First-principles data

[LDA] Nb4C5 (I4/m): calculated bandgap = 0.00 eV
[HSE06] MgPd2As (Pnma): calculated bandgap = 0.00 eV
[HSE06] Sc3RuGa2Al3 (P-62m), (10-10) surface, 17.2 Å thick film: calculated bandgap = 0.00 eV
[HSE06] Nb6Cu7 (R-3m): calculated bandgap = 0.00 eV
[HISS] SrCaGe (P4/nmm), (100) surface, 22.0 Å thick film: calculated bandgap = 0.64 eV
[r²SCAN] Ba4AgAs (P2/m): calculated bandgap = 0.00 eV
[HSE03+SOC] SrCaSi4 (I-4m2), (100) surface, 8.6 Å film: calculated bandgap = 0.00 eV
[HSE06] ScNi2Ge2 (I4/mmm): calculated bandgap = 0.00 eV
[HSE06] MoAl (Fd-3m), (110) surface, 4.4 Å thick film: calculated bandgap = 0.00 eV
[HSE06] RuFeP4 (P2/m): calculated bandgap = 1.14 eV
[HSE12s] Ru2Rh3Pt2 (C2/m): calculated bandgap = 0.00 eV
[vdW-DF2] MgZn3O4 (Cmcm), (100) surface, 7.8 Å thick film: calculated bandgap = 0.00 eV; vs experiment: MgZn3O4 (alloy, P63mc): band gap = 3.83 eV (film, optical absorption)
[HSE06] Y4ScSb5 (I4/m), (100) surface, 4.8 Å thick film: calculated bandgap = 0.64 eV
[HSE06] clinopyroxene MnGeO3, (001) surface, 5.2 Å thick film (remark: not the ground state): calculated bandgap = 2.94 eV
[r²SCAN] CsRbY2Se4 (P-6m2), (11-20) surface, 4.2 Å film: calculated bandgap = 3.06 eV
[HISS] ScFeSi (I4/mmm), (100) surface, 5.8 Å thick film: calculated bandgap = 0.00 eV
[r²SCAN] Zn4S3Te (R3m), (11-20) surface, 9.8 Å film: calculated bandgap = 2.10 eV
[r2SCAN+D3(BJ)-ATM] BaIn2Te4 (P4/nbm): calculated bandgap = 1.24 eV
[HSE06+D3] ZrTeSe4 (P2/m), sheet, 1 layer: calculated bandgap = 1.45 eV
[r2SCAN+D3(BJ)] La2AgP2O (C2/m), (110) surface, 12.1 Å film: calculated bandgap = 0.83 eV
[PBEsol] BeMg2Te2Se (Cm): calculated bandgap = 1.56 eV
[HSE06] Ru2ZnAl3 (P4/mmm): calculated bandgap = 0.00 eV
[PBEsol] KScTe2 (Cmcm): calculated bandgap = 0.67 eV
[PBEsol] LuAgTe2 (P-3m1), (10-10) surface, 11.1 Å film: calculated bandgap = 0.50 eV